Co$_{3}$Fe$_{7}$NiPd$_{3}$ (space group P4mm, #99), +1.2% biaxial strain in the (001) plane / MACE-MPA-0 (machine-learned potential) / volume per atom 13 Å^3/atom
AgCs$_{2}$S$_{4}$Ta (space group Fddd, #70), +1.5% uniaxial strain along [100] / AM05 / volume per atom 33 Å^3/atom; vs lab value: unstrained AgCs2S4Ta (Fddd): volume = 32.40 Å³/atom (diffraction)